DFT results

Compound & Space group & Functional & Volume [Å³/atom] & lab value \\
\hline
B2 rhodium aluminide & Pm$\bar{3}$m, #221 & HSE06+D3 & 12.6 & - \\
FeSi-type osmium monosilicide & P2$_1$3, #198 & r2SCAN+D3 & 13.3 & volume = 13.22 Å³/atom (diffraction) \\
β-magnesium silicide & - & optB86b-vdW & 21.2 & volume = 21.22 Å³/atom (diffraction) \\
LuFe$_2$O$_4$ & R$\bar{3}$m, #166 & MS2 & 12.0 & volume = 12.34 Å³/atom (diffraction) \\